Computed values

Compound & Space group & Case & Functional & Remark & Result & experimental value \\
\hline
rutile MnF2 & P42/mnm & - & LDA+U & not the ground state & lowest optical phonon at the zone centre (negative if imaginary) 33.17 cm⁻¹ & - \\
Mo (molybdenum) & No. 194 & - & revTPSS & - & volume 15.8 Å³ per atom & Mo (Im-3m): volume 15.59 Å³/atom (diffraction) \\
AgO & I41/a & - & PBEsol & - & lattice constant a 6.754 Å; lattice constant c 9.233 Å; density 7.814 g/cm³; mean distance to the nearest neighbour 2.044 Å; shortest distance from O to its first shell of neighbours 2.027 Å; longest distance from O to its first shell of neighbours 2.096 Å & a = 6.833, c = 9.122 Å (tetragonal, neutron powder diffraction); AgO (P21/c): density 7.5 g/cm³ (298 K) \\
Ti$_4$NbN$_5$ & No. 166 & +3% [0001] uniaxial strain & SevenNet-0 (machine-learned potential) & - & volume 10.0 Å³ per atom & - \\
Al2O2Se & I4/mmm & - & SevenNet-0 (machine-learned potential) & - & volume 12.4 Å³ per atom & - \\
Na$_2$Zn$_2$O$_3$ & No. 14 & ε$_{biax}$ = -3.6% in the (100) plane, all other strains zero & r2SCAN & - & hole mass (harmonic mean over directions) 0.823 m_e & - \\
C54 titanium disilicide & - & - & PBEsol & - & lattice constant a 4.762 Å; lattice constant b 8.182 Å; lattice constant c 8.496 Å; density 4.175 g/cm³; mean distance to the nearest neighbour 2.523 Å; shortest distance from Si to its first shell of neighbours 2.516 Å & a = 4.8, b = 8.268, c = 8.552 Å (diffraction, on the paper's own axes), density 4.043 g/cm³ \\
ZrNbCN & P4/mmm & P4/mmm order with 33% unlike pairs & optB88-vdW & - & density of states within about 0.4 eV of the Fermi level 0.382 states/eV per atom & - \\
YInZr$_2$N$_4$ & No. 65 & - & WC & doubtful: it includes the strain energy of another functional's geometry & formation energy -1.31 eV per atom & - \\
GeSi$_2$O$_6$ & No. 21 & -1.5% (001) biaxial strain & LDA & - & calculated smallest direct gap 4.368 eV & - \\
MgCdCu$_2$O$_4$ & No. 6 & +2.4% shear deformation between [010] and [100] & PBEsol & - & calculated band gap 0.00 eV & - \\
B1 lanthanum nitride & - & -1.2% [001] uniaxial strain & MACE-MPA-0 (machine-learned potential) & - & energy relative to the unstrained cell 1.202 meV/atom; uniaxial stress, positive in tension -1.775 GPa & - \\